Calculated properties

We ran r2SCAN+D3(BJ) on Sn₃Se₃S₂Te [Cm, monoclinic] and found that its volume is 26.3 Å3/atom.

When ZrMo2O8 [C2/m] (+1.6% uniaxial strain along [001], other dimensions held) is calculated with vdW-DF-cx, the hole conductivity effective mass (directional harmonic mean) is 2.241 m0.

We ran revTPSS on Au₂In₂Sb [P3m1, trigonal] (P = 1 GPa) and found that its computed energy gap is 0.00 eV.

When Sc₂Ag₂Cu₂CdIn [P-4m2, tetragonal] is calculated with HSE06 hybrid DFT (remark: doubtful), the transverse wave speed c_T in a polycrystalline solid is 2.011 km/s and the θ_D from elastic constants is 257.1 K.

We ran DFT (PBEsol) on NiPd [Pmma, orthorhombic] (P = 9 GPa) and found that its volume is 12.1 Å3/atom.

When InCrFCl₂ [P4/mmm, tetragonal] (parallel spin configuration) is calculated with r2SCAN meta-GGA, the magnetization M is 0.80 μB per atom.

We ran DFT-LDA on Ga2B2As3Sb [P3m1] and found that its electronic DOS in a window of about ±0.2 eV centered on the Fermi energy is 0.177 states/eV per atom.

When Sr₂Cu₃O₅ [Cmmm, orthorhombic] (uniaxially strained by -0.8% along [100]) is calculated with PBEsol+DMFT, the maximum dynamically screened moment of a d shell in the paramagnetic state is 0.330 μB, the maximum equal-time d-shell moment is 0.905 μB and the quasi-particle mass in units of the bare band mass is 2.990.

We ran DFT (PBEsol) on Sr₃Sc₂O₆ [I4/mmm, tetragonal] and found that its electron effective mass m* is 1.30 m0.

When Mn₃B₄ [Immm, orthorhombic] ((100) biaxial strain, ε_∥ = -2.4%, ε_⊥ = 0) is calculated with DFT (PBEsol), the electronic DOS in a window of about ±0.2 eV centered on the Fermi energy is 0.609 states/eV per atom, the electron spin polarization in an energy window around E_F is 8.23 %, the largest on-site spin moment is 1.421 μB and the direction-averaged in-plane stress σ_ip (positive for tension) is -18.21 GPa. Experiment gives unstrained Mn3B4 (orthorhombic, Immm) an ordered moment of 0.44 μB (for Mn, 4.2 K, Mn II site).

When Co₄Ni₃ [I4/mmm, tetragonal] is calculated with r2SCAN meta-GGA, the volume is 10.7 Å3/atom.

We ran MACE-MPA-0 (machine-learned potential) on VCo₄Al₃ [P4/mmm, tetragonal] and found that its G_VRH is 68.92 GPa, its Young's modulus (Voigt–Reuss–Hill average) is 183.2 GPa, its second-order elastic constant C11 is 256.4 GPa, its second-order elastic constant C12 is 133.8 GPa, its second-order elastic constant C13 is 163.2 GPa and its second-order elastic constant C33 is 188.9 GPa.

We ran HSE06+D3 on ordered PtS₁.₆Se₀.₄ [P-3m1, trigonal] (uniaxially strained by +1% along [1-100]) and found that its volume is 19.1 Å3/atom.

We ran DFT (PBEsol) on La₂Cu₃ZnSn₄ [P-4m2, tetragonal] (biaxial ε_∥ = +0.75%, (001) plane) and found that its volume is 21.4 Å3/atom.

We ran r2SCAN meta-GGA on MgHg₂Zn₃Te₆ [P3m1, trigonal] (biaxial ε_∥ = -1.2%, (10-10) plane) and found that its hole conductivity effective mass (directional harmonic mean) is 0.230 m0, its strain energy E_s is 2.218 meV atom⁻¹ and its direction-averaged in-plane stress σ_ip (positive for tension) is -0.923 GPa.

We ran DFT (PBEsol) on SrCaNb₂O₆ [Pmn2₁, orthorhombic] (uniaxially strained by +1.5% along [010]) and found that its electronic DOS in a window of about ±0.4 eV centered on the Fermi energy is 0.301 states/eV per atom, its strain energy E_s is 1.347 meV atom⁻¹ and its axial stress under uniaxial loading (tensile positive) is 2.469 GPa.

We ran DFT (PBEsol) on KYHfTiO₆ [F-43m, cubic] (P = 4 GPa) (remark: doubtful) and found that its hole conductivity effective mass (directional harmonic mean) is 1.182 m0.

When MnPd [P4/mmm] (+3% biaxial strain in the (001) plane, other dimensions held) is calculated with DFT-LDA (remark: not the ground state), the electronic DOS in a window of about ±0.2 eV centered on the Fermi energy is 0.640 states/eV per atom, the average Fermi velocity is 4.655 10⁵ m/s, the electron spin polarization in an energy window around E_F is -52.04 %, the largest on-site spin moment is 3.724 μB, the strain energy E_s is 26.19 meV atom⁻¹ and the direction-averaged in-plane stress σ_ip (positive for tension) is 9.280 GPa. Measurements on unstrained MnPd (CuAuI type, P4/mmm) find an ordered moment of 4.4 μB (for Mn, 298 K, neutron diffraction).

When dipotassium pentaselenide [C2/m, monoclinic] (P = 1 GPa) is calculated with HSE06 hybrid DFT, the electron effective mass m* is 0.44 m0.

We ran r2SCAN meta-GGA on Ag₂CuAsTe₄ [I-4, tetragonal] and found that its density is 6.040 g cm⁻³, its average nearest-neighbour interatomic distance is 2.614 angstrom, its unit cell dimension a is 6.323 angstrom, its c is 11.89 angstrom and its average distance from the As site to its 4 nearest neighbors is 2.659 angstrom.

When InGa3N4 [R3m] (on the lattice of InAl3N4) is calculated with HSE06 hybrid DFT, the computed lowest direct bandgap is 1.963 eV. Measurements on In0.25Ga0.75N (alloy, wurtzite, P63mc) find a band gap of 2.71 eV (film, spectroscopic ellipsometry).

We ran DFT (PBEsol) on ZnAlSbSe [R3m, rhombohedral] (constrained to the CdAlSbSe lattice) and found that its second-order elastic constant C33 is 83.23 GPa, its Poisson's ratio ν_H in the Hill approximation is 0.210, its polycrystalline longitudinal sound velocity is 3.990 km/s, its transverse wave speed c_T in a polycrystalline solid is 2.417 km/s and its θ_D from elastic constants is 260.1 K.

When CuPt-ordered GaP₀.₅As₀.₅ [R3m, rhombohedral] (P = 2 GPa) is calculated with DFT (PBEsol), the volume is 20.8 Å3/atom.

We ran DFT-LDA on SiH₈ [I-4m2, tetragonal] (P = 1 GPa) and found that its hole conductivity effective mass (directional harmonic mean) is 1.238 m0.